Computed values

ordered Ge0.75Si0.25O2 (No. 3), +1% biaxial strain in (001), no Poisson relaxation; DFT (PBE); mean electron effective mass 0.23 electron masses
MnZn (Pm-3m); PW91 (remark: not the ground state); density of states within about 0.2 eV of the Fermi level 0.511 states/eV per atom; mean Fermi velocity 2.787 10⁵ m/s; spin polarisation near the Fermi level -35.69 %; largest spin moment on one atom 2.785 μB [expt.: Mn0.50Zn0.50 (alloy, β1, CsCl type, Pm-3m): ordered moment 3.4 μB (for Mn, canted, total Mn moment, neutron diffraction)]
TiMoS3Se (No. 156), ε_biax = +1.5% in the (0001) plane; GFN1-xTB (tight binding) (remark: doubtful: it relaxed to a cell whose proportions differ from the given one's by over 8%); volume 18.5 Å³ per atom
Si2CGe (No. 8); PET-MAD-S 1.6 (machine-learned potential); formation energy 0.30 eV per atom
HfTiO4 (P21/m); DFT (PBE); mean electron effective mass 1.82 electron masses
TaNb6N7 (No. 148), at 3 gigapascals; DFT (r2SCAN); density of states within about 0.4 eV of the Fermi level 0.395 states/eV per atom
potassium tetrabromopalladate (No. 123); DFT (PBEsol); lowest optical phonon at the zone centre (negative if imaginary) 47.31 cm⁻¹
ordered GaTe0.5Se0.5 (No. 160); PBE+D3(BJ); volume 27.2 Å³ per atom
ordered InP0.5As0.5 (No. 115), +2% axial strain in the [001] direction; DFT (PBE); lowest optical phonon at the zone centre (negative if imaginary) 58.86 cm⁻¹
RuCo2NiSi8 (No. 160); DFT (r2SCAN); lattice constant a 3.776 Å; lattice constant c 38.35 Å; density 5.283 g/cm³; mean distance to the nearest neighbour 2.295 Å; shortest distance from Si to its first shell of neighbours 2.231 Å; longest distance from Si to its first shell of neighbours 2.720 Å
monoclinic HfO2 (P21/c); MACE-MPA-0 (machine-learned potential); shear modulus (Hill average) 92.19 GPa; Young's modulus (Hill average) 240.7 GPa; energy relative to the P42/nmc structure -46.70 meV/atom; Poisson's ratio (Hill average) 0.305; longitudinal speed of sound in a polycrystal 5.759 km/s; transverse speed of sound in a polycrystal 3.050 km/s [expt.: shear modulus 109.2 GPa (powder, sonic resonance at room temperature), Young's modulus 283.6 GPa (powder, sonic resonance at room temperature); HfO2 (phase not stated): Poisson's ratio 0.25 (bulk value)]
ScGaZnO4 (No. 160); DFT (PBE); calculated band gap 2.55 eV
ordered W0.5Mo0.5GeSi (No. 38), +3% biaxial strain in (001), no Poisson relaxation; DFT (PBE) (remark: doubtful); density of states within about 0.2 eV of the Fermi level 0.161 states/eV per atom
KSrCO3F (P-6m2), +1% biaxial strain in the (0001) plane; HSE06@PBE; calculated smallest direct gap 5.803 eV [expt.: unstrained KSrCO3F (P-6m2): optical gap 6.36 eV (single crystal, UV transmission cut-off wavelength)]
PbTiSb2 (No. 160), under uniaxial strain of -3.6% in the [0001] direction, other dimensions fixed; DFT (PBE); lowest optical phonon at the zone centre (negative if imaginary) 21.52 cm⁻¹
MgFeO2 (Pmmm), +0.5% biaxial strain in the (001) plane; DFT (PBE); lattice constant a 2.986 Å; lattice constant b 3.111 Å; lattice constant c 4.266 Å; density 4.699 g/cm³; mean distance to the nearest neighbour 2.133 Å; shortest distance from O to its first shell of neighbours 2.133 Å